Simulation summary

The (11-20) surface of Zr4GeC2As in P-6m2 (8.4 Å film) was studied in LDA (remark: doubtful: it includes the strain energy of another functional's geometry), where its E_surf equals 2.21 J/m^2.
monoclinic Sb4ScBi3Se6Te6 in Pm was studied in PET-OMAD-S+D3(BJ) (machine-learned potential), where its mean atomic volume equals 27.6 Å³/atom.
Within r2SCAN+D3(BJ), the neutral point defect O_i in monoclinic RuScSr2O6 in C2/m (30-atom simulation cell, with respect to the elemental phases) (remark: not the ground state) is found to have a defect formation energy of 1.52 eV.
Within PET-MAD-S 1.6 (machine-learned potential), Ca2LaIr in Pnma (remark: without LO-TO splitting) is found to have a highest phonon wavenumber at q = 0 (without LO–TO splitting) of 215 cm-1.
Within r²SCAN, the neutral point defect V_Pd in cubic SnPdRhHf in F-43m (supercell size: 32 atoms) is found to have an electronic density of states near the Fermi level (within about 0.4 eV) of 0.570 states/eV per atom.
Within r2SCAN+D3(BJ), a neutral Hf vacancy (next to 5 Bi, 3 Hf and 1 Ti) in Hf3TiBi4 in Pmmn (32-atom cell) is found to have an average outward relaxation of the first-neighbor shell around the defect of -0.091 Å and a maximum host-atom displacement Δr_max of 0.339 Å.
Within r²SCAN, orthorhombic ZrSeS in Imma is found to have an incompressibility of 42 GPa.
Within LDA, the (0 1 0) facet of orthorhombic PdHfSi2 in Pmc21 (20.9 Å slab) is found to have an electronic density of states near the Fermi level (within about 0.2 eV) of 0.581 states/eV per atom.
Within HSE06, the (110) surface of TaW5 in C2/m (6.0 Å film) is found to have an electronic density of states near the Fermi level (within about 0.2 eV) of 0.586 states/eV per atom.
Within HSE06, the point defect Cl_Se (next to 3 Pb and 3 Sn) in triclinic SnPb2S2Se in P1 (1 of 6 replaced) is found to have a theoretical largest spacing between adjacent energy levels near the Fermi level of 0.382 eV and a theoretical occupied-unoccupied gap of 0.000 eV.
Within PBEsol, the point defect N_O (site 1 of 2) in rhombohedral TaInNi2O6 in R3 (1 of 24 replaced) is found to have a M_tot per cell of 1 Bohr magnetons and a maximum atom-resolved spin moment of 1.407 Bohr magnetons.
hexagonal Ni35Si in P-6m2 was studied in PBEsol+DMFT, where its largest paramagnetic-state d-shell local moment at long times equals 0.334 Bohr magnetons and its largest instantaneous d-shell magnetic moment equals 1.044 Bohr magnetons.
Ti2Cr2Al7Ga5 in I-42m was studied in PBEsol, where its electronic density of states near the Fermi level (within about 0.4 eV) equals 0.454 states/eV per atom, its spin polarization around the Fermi energy equals 6.55 % and its maximum atom-resolved spin moment equals 1.775 Bohr magnetons.
Within HISS, the (1 1 0) facet of tetragonal HgMgTe2 in I-42d (13.7 Å slab) is found to have a theoretical E_gap of 2.32 eV.
The neutral point defect Co_Zr in cubic Co5Zr in F-43m (supercell size: 24 atoms) was studied in r²SCAN, where its electronic density of states near the Fermi level (within about 0.4 eV) equals 1.082 states/eV per atom, its spin polarization around the Fermi energy equals -67.25 %, its M_tot per cell equals 33.77 Bohr magnetons and its maximum atom-resolved spin moment equals 1.958 Bohr magnetons.
Within HSE03, a neutral O interstitial in Sr2PdAg in P21/m (32-atom cell) is found to have an electronic density of states near the Fermi level (within about 0.4 eV) of 0.390 states/eV per atom.
tetragonal WZr2Si2 in P4/mbm was studied in PET-OMat-S (machine-learned potential), where its incompressibility equals 164 GPa.
A vanadium dopant on a silicon site in trigonal AlSiCN in P3m1 (1 of 18 replaced) was studied in LDA, where its M_tot per cell equals 1 Bohr magnetons and its maximum atom-resolved spin moment equals 1.002 Bohr magnetons.
The (1 1 0) facet of monoclinic NbTa3C in C2/m (6.3 Å slab) was studied in r²SCAN, where its electronic density of states near the Fermi level (within about 0.2 eV) equals 0.780 states/eV per atom.
In the lab, bulk TaCaNO2 (orthorhombic perovskite, Pnma) shows a band gap of 2.4 eV (powder, diffuse reflectance). The (1 0 0) facet of tetragonal TaCaNO2 in I4/mcm (10.9 Å slab) was studied in WC, where its theoretical E_gap equals 1.60 eV.
Within vdW-DF2, the point defect Cu_Ag in orthorhombic Ag2K3F7 in Ccce (1 of 4 replaced) (remark: doubtful: it includes the strain energy of another functional's geometry) is found to have a substitution energy of -1.43 eV.
Within LDA, tetragonal FeUAs2 in P4/nmm (remark: doubtful) is found to have a mean atomic volume of 16.3 Å³/atom.
Within HSE06, the (110) surface of BaSrCrO4 in P21/m (8.0 Å film) is found to have an EA of 1.19 eV.
In experiments on SnO2 (P42/mnm), the ionisation energy is 7.9 eV (valence band maximum relative to vacuum). The (1 0 1) facet of rutile SnO2 in P42/mnm (8.0 Å slab) was studied in HSE06, where its ionisation energy equals 8.26 eV.
Within HSE06, the point defect Sc_Ta in monoclinic Mo2W3Ta2 in C2/m (12.5% Sc doping) is found to have an electronic density of states near the Fermi level (within about 0.4 eV) of 0.403 states/eV per atom.
The (0 0 1) facet of orthorhombic FeNb8 in Fmmm (13.6 Å slab) was studied in r2SCAN+rVV10, where its work function φ equals 4.72 eV.
The (100) surface of Ti2NiAl in I4/mmm (4.1 Å film) was studied in r²SCAN, where its theoretical E_gap equals 0.00 eV.
Within r²SCAN, orthorhombic SnGaMg2Sr2 in Pmc21 is found to have an electronic density of states near the Fermi level (within about 0.4 eV) of 0.467 states/eV per atom and a mixing energy relative to SrMgSn and SrMgGa in the Pnma structure of 10.30 meV per atom.
trigonal Hf4Sb2AsP in P-3m1 was studied in r²SCAN, where its electronic density of states near the Fermi level (within about 0.2 eV) equals 0.211 states/eV per atom.
Within r²SCAN, the neutral point defect V_Fe (site 4 of 5) in tetragonal AlFe14Si in P4/mmm (32-atom simulation cell, with respect to the elemental phases) is found to have a defect formation energy of 2.20 eV.
Within PBEsol, the point defect Pb_Nb (5-fold site) in gamma-Nb4N3 in I4/mmm (1 of 20 replaced) is found to have a substitution energy of 5.65 eV.
Within PET-MAD-S 1.6 (machine-learned potential), the (001) surface of Rb2CdF4 in I4/mmm (13.8 Å film) is found to have an E_surf of 0.26 J/m^2.